Computed values

Task: estimate the PBEsol result for tetragonal BaBiSe2F [P4/nmm, No. 129] (+0.5% uniaxial strain parallel to [110]).
Answer: calculated smallest direct gap 0.553 eV

Task: estimate the WC result for FeSi-type ruthenium monosilicide [P2_13, No. 198] (biaxial ε_∥ = +0.75%, (111) plane).
Answer: calculated smallest direct gap 0.320 eV
As measured, unstrained RuSi (P213) has a band gap of 0.26 eV (electrical transport).

Q: What does r²SCAN+D4 give for rhombohedral CH6F6N3Bi [R-3m, No. 166]?
A: The calculated smallest direct gap is 1.229 eV.

Task: estimate the r²SCAN+rVV10 result for tetragonal AgPbOBr [P4/nmm, No. 129] (under 3 GPa pressure).
Answer: calculated smallest direct gap 0.912 eV

Q: What does DD-r²SCANH give for Si2CN4 [Aea2] (-4.5% biaxial strain in the (010) plane)?
A: The calculated smallest direct gap is 7.178 eV.

Q: What does GW (G0W0@r²SCAN) give for In3GaSe4 [R3m] (+2% biaxial strain in the (0001) plane, other dimensions held)?
A: The calculated smallest direct gap is 1.024 eV.

Task: estimate the evGW0@r²SCAN result for Pb3SnHgSe5 [R3m].
Answer: calculated smallest direct gap 0.503 eV

Task: estimate the DD-RSH-CAM result for monoclinic AuZrPO5 [C2/c, No. 15] (at the lattice parameters of AgZrPO5).
Answer: calculated smallest direct gap 4.751 eV

Q: What does HSE06 give for tetragonal Cd2Be3Te5 [I-4m2, No. 119]?
A: The calculated smallest direct gap is 2.573 eV.

Task: estimate the LDA result for hexagonal CsAcSe2 [P6_3/mmc, No. 194] (at the lattice parameters of CsAcTe2).
Answer: calculated smallest direct gap 1.923 eV

Task: estimate the HSE03 result for Sr3MgO4 [Pm-3m].
Answer: calculated smallest direct gap 3.217 eV

Q: What does HSE06 give for K2TlInSb2 [Cm]?
A: The calculated smallest direct gap is 0.670 eV, the shear modulus (Hill average) is 8.42 GPa, the Young's modulus (Hill average) is 22.03 GPa, the Poisson's ratio (Hill average) is 0.308, the longitudinal speed of sound in a polycrystal is 2.535 km/s and the transverse speed of sound in a polycrystal is 1.335 km/s.

Task: estimate the HSE06@PBE result for monoclinic ordered Cd0.25Zn0.75O [Cm, No. 8] (at the lattice parameters of MgZn3O4).
Answer: calculated smallest direct gap 2.107 eV
As measured, Cd0.25Zn0.75O (alloy, P63mc) has a band gap of 2.46 eV (film, near-band-edge luminescence).

Q: What does PBEsol give for orthorhombic ordered In0.5Ga0.5S0.5Se0.5 [Pmn2_1, No. 31] (biaxial ε_∥ = +1%, (001) plane) (remark: doubtful: it relaxed to a cell whose proportions differ from the given one's by over 8%)?
A: The calculated smallest direct gap is 1.246 eV.

Q: What does r2SCAN give for triclinic Rb4AuI2Cl [P-1, No. 2]?
A: The calculated smallest direct gap is 3.541 eV.

Task: estimate the HSE06 result for trigonal ordered AlP0.5As0.25Sb0.25 [P3m1, No. 156].
Answer: calculated smallest direct gap 1.062 eV

Q: What does AK13 give for trigonal ordered Ga0.875Al0.125Te0.25Se0.75 [P3m1, No. 156] (+2% uniaxial strain parallel to [1-100])?
A: The calculated smallest direct gap is 1.716 eV.

Task: estimate the r²SCAN+D3(BJ) result for triclinic C5H12Cl2N4OZn [P-1, No. 2] (under 1.5 GPa pressure).
Answer: calculated smallest direct gap 4.750 eV

Task: estimate the LDA result for trigonal SrPbMgH6 [P3m1, No. 156] (at the lattice parameters of BaSrMgH6).
Answer: calculated smallest direct gap 2.120 eV

Q: What does HSE06 give for tetragonal silicon(IV) oxide [I4_1/amd, No. 141] (starting from the I41/amd structure)?
A: The calculated smallest direct gap is 7.478 eV.
Experiment gives SiO2 (P42/mnm) an optical gap of 8.75 eV (single crystal, 290 K, optical absorption threshold).

Task: estimate the HSE06 result for monoclinic Pb3Zn2Te5 [Cm, No. 8].
Answer: calculated smallest direct gap 0.658 eV

Task: estimate the HSE06 result for Cs2TiClBr5 [I4mm].
Answer: calculated smallest direct gap 2.838 eV

Q: What does GW (G0W0@LDA) give for rock-salt sodium fluoride [Fm-3m, No. 225] (biaxial ε_∥ = +0.8%, (001) plane)?
A: The calculated smallest direct gap is 11.01 eV.
In the lab, unstrained NaF (Fm-3m) shows an optical gap of 10.71 eV.

Task: estimate the GW (G0W0@HSE06) result for cubic Ag2HfSO6 [Fm-3m, No. 225].
Answer: calculated smallest direct gap 4.286 eV

Q: What does r2SCAN give for CsKTi2O12I2 [C2] (+2.4% biaxial strain in the (001) plane)?
A: The calculated smallest direct gap is 2.503 eV.

Q: What does HSE06+D3 give for orthorhombic C2HCl5 [Pnma, No. 62] (under 0.5 GPa pressure)?
A: The calculated smallest direct gap is 6.303 eV.

Q: What does rev-vdW-DF2 give for monoclinic In3Al3Se2Te4 [Cm, No. 8] ((001) biaxial strain, ε_∥ = +1%, ε_⊥ = 0)?
A: The calculated smallest direct gap is 0.968 eV.

Task: estimate the HSE06 result for orthorhombic In4GaScSb6 [Pmm2, No. 25].
Answer: calculated smallest direct gap 0.786 eV

Task: estimate the vdW-DF3-opt1 result for C10H8N2 [P21/c] (+3% uniaxial strain along [001], other dimensions held).
Answer: calculated smallest direct gap 3.208 eV

Q: What does HSE06 give for AgYS2 [Amm2]?
A: The calculated smallest direct gap is 2.751 eV.

Q: What does rVV10 give for C12H8AgN5O3 [C2] (at 4.5 GPa)?
A: The calculated smallest direct gap is 1.380 eV.

Task: estimate the PBEsol result for triclinic ordered CuAlS0.5Se1.5 [P1, No. 1].
Answer: calculated smallest direct gap 1.095 eV